CCSD(T)//ωB97X-D3(BJ) predicts that the gas-phase dissociative ionization e⁻ + BEt2Cl → BEt2 + Cl⁺ + 2 e⁻ (remark: not checked against measurements) has a thermochemical onset at 0 K of 18.25 eV.
r2SCAN+rVV10 predicts that Sn-alloyed polar Pca2₁ HfO2 with Sn on 25% of cation sites (at zero stress, single quasirandom Hf24Sn8O64 supercell without domain walls, tensor axes: 1 long axis, 3 along P (P = 0 in fluorite)) has a clamped-ion piezoelectric stress constant e33 of 0.53 C/m², an internal-strain part of the piezoelectric stress constant e33 of -3.36 C/m² and an elastic constant C33 without internal-strain relaxation of 447 GPa.
DFT (LDA) predicts that vacancy-compensated Er-doped Pca2₁ ZrO2, Er on 6.25% of cation sites and vacancies on 1.56% of O sites (film orientation (111), biaxial strain -2%, alloy model: one Zr30Er2O63 SQS, domain state: single, tensor axes: 1 = long axis, 3 = P direction from the fluorite reference) (remark: not checked against measurements) has an effective d33 of a film clamped by its substrate, along the film normal of -3.36 pm/V.
HSE06 on r2SCAN geometries predicts that an H atom (of a hydroxyl; nearest O at 0.977 and 2.03 Å; its O has Zn at 2.09 Å (which has 4 O), In at 2.16 Å (6 O), Zn at 2.18 Å (6 O)) at interstitial H (charge +1; as a hydroxyl; nearest metals Zn at 2.4 Å, Zn at 2.6 Å, In at 2.7 Å, In at 2.7 Å and In at 2.8 Å) in non-crystalline In–Ga–Zn oxide with [In]:[Ga]:[Zn] = 2:2:1 (remark: such values missed their lab check, which had only other elements; a learned potential made the glass) has a quadrupolar coupling C_Q(²H) of 0.263 MHz and a quadrupolar asymmetry parameter ηQ of 0.04.
TASK on r2SCAN+rVV10 geometries gives a shorted MIM capacitor with a wurtzite Al0.67Sc0.33N(0001) dielectric and Al(111) electrodes (tFE = 16 cation layers, ordered alloy (minority-cation zigzag chains), Al (fcc) strained to the FE, abrupt interfaces, single domain) (remark: not checked against measurements; an electrode reconstructed) an out-of-plane electric field in the film (negative when opposite to the polarization) of 0.7 MV/cm.
DFT-PBEsol predicts that one adsorbed W atom on a (0001)-oriented Ru substrate compressed by 1.5% along both in-plane directions (remark: the same calculation in r2SCAN+rVV10 missed its lab check on metal adatoms) has an adatom binding energy relative to the free atom (negative = bound) of -7.513 eV.
transition-state theory on rev-vdW-DF2//r2SCAN+rVV10 predicts that Mo(CO)6 adsorbed on dried amorphous SiO2 with 1.4 × 10¹⁴ free OH/cm² and strained, exposed surface Si (lateral cell area 1.45 nm², under 10 Pa of gas) (remark: not checked against measurements; one patch of a glass that a learned potential made; the slab has a lower form) has a log10(equilibrium coverage) of the molecularly adsorbed species at 250 °C, as a fraction of sites and with reactions neglected of -9.1.
RPBE//rev-vdW-DF2 gives the reaction MoH2Cp2* → MoH2(Cp)* + (Cp)* on Mo(110) precovered with 4.6 NH per nm² (surface cell area 1.75 nm²) an activation energy from the adsorbed reactant of 0.17 eV and an ETS relative to the gas-phase reactant of -1.37 eV.
ωB97M-V without VV10//ωB97X-D3(BJ) predicts that gaseous BFBr (name: bromofluoroboron) (remark: not checked against measurements) has an isotropic static electronic polarizability of 5.88 Å³.
DFT-HSE06 predicts that Ni on Al's site in alpha-Al2O3 (space group R-3c) (in its lowest form at each charge) (remark: the supercell may bias an open shell's anisotropy; not checked against measurements) has a thermodynamic transition level ε(+1/0) relative to the valence band maximum at a hydrostatic volumetric strain of -1.5% of 1.528 eV, a thermodynamic transition level ε(+1/0) relative to the valence band maximum at a hydrostatic volumetric strain of +1.5% of 1.455 eV, a thermodynamic transition level ε(+1/0) relative to the valence band maximum under -2% biaxial strain in the (001) plane of 1.514 eV, a thermodynamic transition level ε(+1/0) relative to the valence band maximum under +2% biaxial strain in the (001) plane of 1.260 eV, a (+1/0) charge transition level above the VBM at -1% strain under uniaxial stress along [100], most favorable defect orientation of 1.467 eV and a (+1/0) charge transition level above the VBM at +1% strain under uniaxial stress along [100], most favorable defect orientation of 1.419 eV.
r2SCAN+rVV10 with HSE06 band edges predicts that a Ru_i center in h-BN (space group P63/mmc) (remark: a lower state may be missing; such peaks were too low in GaN) has a PL peak position for radiative electron capture by the +1 charge state of 2.09 eV.
RPBE//rev-vdW-DF2 gives the reaction CH3Cl* → CH3* + Cl* on Si-terminated C54-TiSi2(111) (remark: not checked against measurements) an energy change of the surface reaction, each species adsorbed on its own of -1.20 eV.
rev-vdW-DF2 predicts that one Al atom on free-standing monolayer 1H-TaS2 with one S vacancy in the upper face (where it lands from above) (remark: the same calculation in r2SCAN+rVV10 missed its lab check) has an atom height above the monolayer mid-plane of 1.98 angstrom.
r2SCAN on r2SCAN+rVV10 geometries predicts that a C atom (bonded to 4 Si of the surface) of reacted CF (split into C (on Si) and F (on Si)) on clean Si-Co-Si trilayer-terminated CoSi2(111) (at a coverage of 0.91/nm²) (remark: other products may be lower) has a ground-state partial charge on C from Bader analysis of -2.53 e, a Q_Bader of C (final state, incl. core-hole charge) of -2.29 e and a Bader electrons gained by the adsorbate upon core-hole creation (overestimates the charge transfer) of 0.75.
RPBE//r2SCAN+rVV10 gives the etch step *Ga + *OH + HBr(g) → *Ga-Br + H2O(g) (HBr turning OH into H2O) on GaAs(110), with one OH on each top Ga and one H on each top As (1.35 nm² surface cell) (remark: not checked against measurements; a higher saddle may lie on the way; the saddle covers only a later part of the step; the surface is metastable, as it has a lower form) an activation energy from the initial state of 0.23 eV, a transition-state energy relative to the separated reactants of -0.20 eV and an overall barrier including desorption (largest rise from any state to a later one) of 0.23 eV.
r2SCAN+rVV10 predicts that butanethiol adsorbed on chlorinated monoclinic HfO2(-111) slab with a terminal Cl density of 2.3 nm⁻² and a bridging Cl density of 6.9 nm⁻² (1.31 nm² supercell) (remark: not checked against measurements; includes the strain of a crowded layer) has an adsorption energy for molecular (undissociated) adsorption, negative if favorable of -0.53 eV.
LAK on r2SCAN geometries gives a Ga atom (bonded to 5 O; to 4 O without the defect; 2.87 Å from the defect) at interstitial H (charge -1; as a hydroxyl; nearest metals Zn at 2.3 Å, In at 2.6 Å, In at 2.7 Å, In at 2.8 Å and Ga at 2.9 Å) in low-density amorphous structure of InGaZnO4 at 4.75 grams per cubic centimetre (remark: such values missed their lab check; a learned potential made the glass; metals trap two of the electrons, and in HSE06 such forms are almost never as stable as charge +1; includes a lasting rearrangement of the glass) a ⁷¹Ga quadrupolar coupling constant C_Q of 16.1 MHz.
r2SCAN-D4//ωB97X-D3(BJ) predicts that dissociative electron attachment to gas-phase SnCl2(NH2) forming NH2⁻ and SnCl2 (remark: not checked against measurements) has a thermochemical onset at 0 K of 0.77 eV.
DFT-HSE06 predicts that cubic Al2PtLi (space group Fm-3m) (r2SCAN-relaxed structure) has a ρ₀λ product (constant mean free path approximation) of 10.7 ×10⁻¹⁶ Ω m².
DFT-r2SCAN predicts that a F_i center in m-ZrO2 (charge -1, atom: F with 3 Zr at 2.18 to 2.44 Å and 6 O at 2.28 to 2.62 Å, part of the defect) has a ground-state q_Bader(F) of -0.80 e.
r2SCAN+rVV10 predicts that Ce-alloyed polar Pca2₁ Hf0.5Zr0.5O2 with Ce on 6.25% of cation sites (film orientation (001), biaxial strain 0%, one Hf15Zr15Ce2O64 SQS, switching path: uniform, polar ↔ spacer layer swap) has a mean anion–cation relative displacement of 0.558 angstrom and a mean effective charge of an anion over its switching displacement of -1.95 e.
r2SCAN with semicore states gives an O atom (bonded to 2 In and 2 Ga at 2.02 to 2.33 Å) in amorphous In-Ga-O with In:Ga = 1:2 (quenched, defect-free, sample ID 1) (remark: such values missed their lab check; a learned potential made the glass; the sign means little, as η is near 1) a NQCC C_Q for ¹⁷O of 2.52 MHz.
transition-state theory on rev-vdW-DF2//r2SCAN+rVV10 predicts that the reaction [C5H7O2]* + Mo(cht)(CO)3 → [C5H7O2]Mo(cht)(CO)2* + CO (Mo(cht)(CO)3 = tricarbonyl(cycloheptatriene)molybdenum) at a full inhibitor layer of acetylacetone (enol) (bound by Hacac → C5H7O2* + ½ H2; 2.7 per nm²) on bare W(110) (1.48 nm² cell, gas at 10 Pa) (remark: not checked against measurements; a spectator ligand has slipped on or left its metal; from a constrained structure, not a true saddle; with estimated vibrations) has a base-10 logarithm of the unimolecular rate constant from the adsorbed state in s⁻¹ at 250 °C of -13.4.
LAK on r2SCAN geometries predicts that an O atom (bonded to 1 In, 2 Ga and 1 Zn; 2.87 Å from the defect) at interstitial H (charge -1; as a hydroxyl; nearest metals Ga at 2.5 Å, In at 2.7 Å, Ga at 2.8 Å, In at 3.0 Å and Zn at 3.1 Å) in non-crystalline In–Ga–Zn oxide with [In]:[Ga]:[Zn] = 1:1:2 (remark: such values missed their lab check; a learned potential made the glass; the structure isn't a minimum in HSE06; metals trap two of the electrons, and in HSE06 such forms are almost never as stable as charge +1; includes a lasting rearrangement of the glass) has a NQCC C_Q for ¹⁷O of 2.43 MHz.
rev-vdW-DF2//r2SCAN+rVV10 predicts that the reaction H* + H* → H2(g) (recombinative desorption) at two neighbouring top atoms (Ga-H and Ga-H) on H-covered Al0.25Ga0.75N(0001) surface (three out of four top-layer atoms carry H, 1.04 nm² simulation cell) (remark: not checked against measurements; one random arrangement of the alloy) has a ΔE_rxn (separated products) of 2.23 eV, a reaction energy, final state = products on the surface before desorption of 2.05 eV and an energy required to desorb the gaseous product of 0.18 eV.
DFT-PBEsol predicts that the NiAl(110)/Cl/NiAl(110) sandwich (CsCl-type NiAl, 3.4 Cl atoms per nm²) (bottom-to-top order, close-packed directions parallel) (remark: the same calculation in r2SCAN missed its lab check; an idealized interface; a lower structure may exist) has a work of separation at the weakest cut of 2.16 J m-2.
ωB97X-D3(BJ) predicts that gaseous NiO2⁺ (doublet, cation of: nickel dioxide) has a harmonic vibrational frequency of mode 1 of 4 (ascending order) of 117 1/cm, a harmonic vibrational frequency of mode 2 of 4 (ascending order) of 118 1/cm, a harmonic vibrational frequency of mode 3 of 4 (ascending order) of 372 1/cm and a harmonic vibrational frequency of mode 4 of 4 (ascending order) of 579 1/cm.
DFT-r2SCAN predicts that Ga at the Σ7 symmetric tilt GB with (321) boundary plane and [-111] rotation axis in fcc Al (solute concentration at the boundary of 1 atom/1.19 nm²) (remark: this method missed its lab check) has a segregation energy at the most stable site, relative to a substitutional site in bulk Al (negative = favorable segregation) of -0.29 eV.
r2SCAN+rVV10 gives the reaction Si-O + HF → Si-F + H-O of one molecule with one Si-O bond in amorphous organosilicate dielectric (SiCOH) with a CH2 bridge fraction of 0.25 (model composition Si32C16O48H32) (TS structure, for one Si–O bond (1.63 Å, Si–O–Si angle 138°) chosen for a low-lying TS, with 3 O and 1 C around the attacked Si and 2 Si around the leaving O) (remark: the glass is a bond-switching model; the highest of 2 saddles) a magnitude of the imaginary frequency with all other glass atoms fixed of 353 1/cm, a Si–O distance (attacked atom to leaving atom) of 1.78 angstrom, a separation between the Si under attack and the incoming molecule's F of 2.00 angstrom, a F(molecule)–H(transferred) distance of 1.27 angstrom and a distance between the leaving O and the transferred H of 1.11 angstrom.
Experiment gives NiSi (Pmmn) a = 3.027 Å (powder XRD, on the paper's own axes). DFT-PBEsol predicts that orthorhombic NiSi (space group Pmmn) (axes labelled in order of increasing length, a to c) has a cell length a of 2.951 angstrom, a b of 3.276 angstrom and a c of 4.674 angstrom.
ωB97M-V//ωB97X-D3(BJ) predicts that gas-phase fragmentation of the GeOCl⁻ anion to Cl⁻ and neutral GeO (remark: not checked against measurements) has a dissociation energy at 0 K of 1.32 eV.
ωB97M-V//ωB97X-D3(BJ) gives gaseous HfH2Cl (name: chlorodihydridohafnium) (remark: not checked against measurements; spin-contaminated) an adiabatic electron affinity of 0.78 eV and an anion vertical detachment energy of 1.12 eV.